## SnSiS2Se2, sheet
DFT (PBE) results
a: 3.587 angstrom
unit-cell parameter b: 6.270 angstrom
average distance from each atom to its closest neighbor: 2.453 angstrom
thickness between the outermost atoms: 2.961 angstrom
mean nearest-neighbour (NN) distance of selenium for a coordination number of 3: 2.588 angstrom

## orthorhombic MoReS4 (#51)
PBE+D3(BJ) results
a: 12.06 angstrom
unit-cell parameter b: 3.111 angstrom
lattice parameter c: 5.443 angstrom
volumetric mass density: 6.674 g/cm³
average distance from each atom to its closest neighbor: 2.388 angstrom
average interlayer distance d: 6.029 angstrom

## BaZrO3 (Cmmm), In substituting for Zr, under +0.8% of biaxial strain in the (110) plane, 16.7% In
DFT (PBE) results
a: 5.979 angstrom
unit-cell parameter b: 6.027 angstrom
lattice parameter c: 4.262 angstrom
average of the 6 shortest interatomic distances from the doping site: 2.187 angstrom
lattice volume change on a per-atom basis: 0.530 %

## tetragonal ordered Zr0.5Ti0.5N (#123), O_N defect (next to 4 Ti and 2 Zr), 12.5% O substitution
DFT (PBE) results
a: 3.166 angstrom
lattice parameter c: 4.432 angstrom
average of the 6 shortest interatomic distances from the doping site: 2.347 angstrom
lattice volume change on a per-atom basis: 0.774 %

## trigonal ordered MoS1.5Se0.5 (#164)
r2SCAN+D3(BJ) results
a: 3.201 angstrom
lattice parameter c: 24.99 angstrom

## H-phase Ti2AlN
r2SCAN meta-GGA results
a: 2.979 angstrom
lattice parameter c: 13.63 angstrom
measured: a = 2.991 Å (hexagonal H phase)

## monoclinic TlInP2 (#8), biaxially strained by -2% in the (11-20) plane ({110} in cubic notation)
DFT (PBE) results
a: 7.245 angstrom
unit-cell parameter b: 4.328 angstrom
lattice parameter c: 7.243 angstrom

## BiSb3S3Te3 (R3m)
PBE+D3(BJ) results
a: 4.114 angstrom
lattice parameter c: 56.94 angstrom

## trigonal NbWS2Se2 (#156), Cl_S defect (next to 3 Nb), substitution level 1/8
PBE+D3(BJ) results
a: 3.283 angstrom
lattice parameter c: 12.39 angstrom
average of the 3 shortest interatomic distances from the doping site: 2.546 angstrom
lattice volume change on a per-atom basis: 0.448 %

## trigonal WNb2 (#164), Mn_W defect, +1% equibiaxial strain in (0001) ∥ cubic {111}, replacing 1 in every 9
DFT (PBE) results
a: 4.647 angstrom
lattice parameter c: 2.768 angstrom
average of the 8 shortest interatomic distances from the doping site: 2.781 angstrom
lattice volume change on a per-atom basis: -0.576 %

## trigonal ordered WS1.25Se0.75 (#156), Cl_S defect (site 4 of 5), substitution level 1/15
PBE+D3(BJ) results
a: 3.200 angstrom
lattice parameter c: 24.78 angstrom
average of the 3 shortest interatomic distances from the doping site: 2.539 angstrom
lattice volume change on a per-atom basis: 0.111 %

## SnGe3Si2N8 (Pm)
DFT (PBEsol) results
a: 7.908 angstrom
unit-cell parameter b: 3.073 angstrom
lattice parameter c: 8.036 angstrom

## orthorhombic TiTaSi2 (#71)
DFT (PBE) results
a: 3.577 angstrom
unit-cell parameter b: 4.551 angstrom
lattice parameter c: 7.526 angstrom
volumetric mass density: 7.724 g/cm³
average distance from each atom to its closest neighbor: 2.583 angstrom
shortest interatomic distance: 2.570 angstrom

## rhombohedral SrTiO3 (#160)
DFT (PBEsol) results
a: 5.507 angstrom
lattice parameter c: 6.753 angstrom

## rhombohedral Rb2Zr3OF12 (#166), Cs_Rb defect (site 3 of 3), substitution level 1/4
DFT (PBEsol) results
a: 7.721 angstrom
lattice parameter c: 30.25 angstrom
average of the 6 shortest interatomic distances from the doping site: 2.939 angstrom
lattice volume change on a per-atom basis: 1.751 %

## orthorhombic V2B3 (#63)
DFT (PBE) results
a: 3.036 angstrom
unit-cell parameter b: 18.40 angstrom
lattice parameter c: 2.978 angstrom
measured: a = 3.06, b = 18.429, c = 2.984 Å (diffraction, on the paper's own axes)

## rhombohedral ordered AlAs0.25Sb0.75 (#160), Ge_Sb defect (site 3 of 3), +3% equibiaxial strain in (0001) ∥ cubic {111}, replacing 1 in every 12
DFT (PBEsol) results
a: 4.399 angstrom
lattice parameter c: 40.84 angstrom
average of the 4 shortest interatomic distances from the doping site: 2.503 angstrom
lattice volume change on a per-atom basis: -0.764 %

## D023 ZrAl3 (I4/mmm), Y substituting for Zr, 12.5% Y
r2SCAN meta-GGA results
a: 4.018 angstrom
lattice parameter c: 17.30 angstrom
average of the 12 shortest interatomic distances from the doping site: 2.953 angstrom
lattice volume change on a per-atom basis: 1.485 %

## trigonal ordered Ta0.5Nb0.5MoC (#156)
DFT-LDA results
a: 3.061 angstrom
lattice parameter c: 18.93 angstrom

## rhombohedral CaPbS2 (#166)
DFT (PBEsol) results
a: 4.069 angstrom
lattice parameter c: 20.22 angstrom
volumetric mass density: 5.349 g/cm³
average distance from each atom to its closest neighbor: 2.861 angstrom
shortest interatomic distance: 2.829 angstrom

## orthorhombic CrWCN (#25), substitutional vanadium impurity at the chromium site, 12.5% V substitution
r2SCAN meta-GGA results
a: 2.739 angstrom
unit-cell parameter b: 2.812 angstrom
lattice parameter c: 4.838 angstrom
average of the 6 shortest interatomic distances from the doping site: 2.112 angstrom
lattice volume change on a per-atom basis: 0.415 %

## PdSe2 (Pa-3), As substituting for Se, 6.25% As
DFT-LDA results
a: 6.099 angstrom
average of the 4 shortest interatomic distances from the doping site: 2.495 angstrom
lattice volume change on a per-atom basis: -0.202 %

## sodalite-type Ca4Al6O13
DFT (PBEsol) results
a: 8.793 angstrom
measured: a = 8.86 Å (X-ray diffraction)

## rhombohedral AgLi (#166)
DFT (PBEsol) results
a: 4.394 angstrom
lattice parameter c: 5.387 angstrom
volumetric mass density: 6.351 g/cm³
average distance from each atom to its closest neighbor: 2.691 angstrom
mean nearest-neighbour (NN) distance of lithium for a coordination number of 8: 2.692 angstrom
measured: AgLi (CsCl type, Pm-3m): density = 5.99 g/cm³

## orthorhombic ordered Sn0.5Ge0.5 (#51)
r2SCAN meta-GGA results
a: 4.315 angstrom
unit-cell parameter b: 4.339 angstrom
lattice parameter c: 6.168 angstrom

## orthorhombic Pb2TiSnO6 (#38)
DFT (PBEsol) results
a: 3.995 angstrom
unit-cell parameter b: 7.966 angstrom
lattice parameter c: 8.237 angstrom

## monoclinic CuAl3 (#12), Ga_Al defect (next to 8 Al and 4 Cu), 5.56% Ga substitution
DFT (PBEsol) results
a: 8.930 angstrom
unit-cell parameter b: 2.824 angstrom
lattice parameter c: 4.770 angstrom
average of the 12 shortest interatomic distances from the doping site: 2.788 angstrom
lattice volume change on a per-atom basis: 0.025 %

## orthorhombic WNbO4 (#65)
DFT (PBEsol) results
a: 6.988 angstrom
unit-cell parameter b: 7.040 angstrom
lattice parameter c: 2.765 angstrom

## monoclinic Ta2S5 (#12)
PBE+D3(BJ) results
a: 15.32 angstrom
unit-cell parameter b: 3.391 angstrom
lattice parameter c: 5.646 angstrom
volumetric mass density: 6.151 g/cm³
average distance from each atom to its closest neighbor: 2.405 angstrom
lattice angle β of the conventional cell: 106.0 deg

## rhombohedral Hg2PI (#160)
DFT (PBE) results
a: 4.442 angstrom
lattice parameter c: 24.05 angstrom

## trigonal B3N2P (#156), O_N defect (site 1 of 2), 5.56% O substitution
DFT (PBEsol) results
a: 2.764 angstrom
lattice parameter c: 6.948 angstrom
average of the 4 shortest interatomic distances from the doping site: 1.794 angstrom
lattice volume change on a per-atom basis: 0.558 %

## tetragonal Ge2Si (#119)
DFT (PBE) results
a: 4.005 angstrom
lattice parameter c: 16.96 angstrom
volumetric mass density: 4.232 g/cm³
average distance from each atom to its closest neighbor: 2.444 angstrom
minimum pair distance r_min (H atoms omitted): 2.436 angstrom